Simulation summary

[r²SCAN] Cu₃ScSe₃ (space group No. 148): m_e* = 1.04 m₀
[rSCAN] bcc Zr, 1.5 GPa: calculated bandgap = 0.0 eV [measured: Zr (β (bcc), Im-3m) at ambient pressure: band gap = 0 eV (metallic, no gap)]
[LDA] NbAs (space group I41md), +2% biaxial strain in the (001) plane: calculated bandgap = 0.0 eV [measured: unstrained NbAs (I41md): band gap = 0 eV (a metal, no gap)]
[LDA] TeZn (space group No. 216): VRH Poisson's ratio = 0.294, polycrystalline P-wave velocity = 3.928 km/s, S-wave velocity of the polycrystalline material = 2.120 km/s, θ_D from elastic constants = 233.8 K [measured: Poisson's ratio = 0.3, longitudinal speed of sound = 3.8 km/s (298 K), Debye temperature = 225.3 K (from elastic constants, ultrasonic elastic constants at low temperature)]
[GGA-PBEsol] NdIr3B2 (space group P6/mmm), +1.2% uniaxial strain along [11-20]: unit-cell edge length c = 2.898 Å, D_calc = 15.37 g cm⁻³, ⟨d_NN⟩ = 2.300 Å, shortest B nearest-neighbour distance = 2.178 Å, distance from B to its farthest first-shell neighbor = 2.185 Å, average transverse strain = -0.323 %
[LDA] Cd4TeS3 (space group P-43m), +0.8% uniaxial strain along [111]: minimum optical phonon frequency ω_min at the Γ point (imaginary modes negative) = 44.71 cm⁻¹
[vdW-DF-cx] GeBi2Te4, sheet, +1% biaxial strain in its plane (remark: doubtful): ionization potential (IP) = 5.4 eV
[HSE06@PBE] SSeW, ultrathin sheet: calculated E_g^dir = 2.150 eV
[GFN1-xTB (tight binding)] Ge7C (space group P-43m), +3% biaxial strain in the (001) plane: mean atomic volume = 22 Å^3/atom
[GGA-PBEsol] Cu₃MoTi₂ (space group No. 156), 15 GPa: lattice constant a = 2.587 Å, unit-cell edge length c = 13.14 Å, D_calc = 8.331 g cm⁻³, ⟨d_NN⟩ = 2.552 Å
[GGA-PBE] Cd₄Se₄TeZn (space group No. 160), under uniaxial strain of -2% in the [0001] direction: average transverse strain = 0.613 %
[GGA-PBEsol] Cu2InGaO4 (space group P-3m1), on the lattice of Cu2InAlO4: bulk modulus B_0 = 179 GPa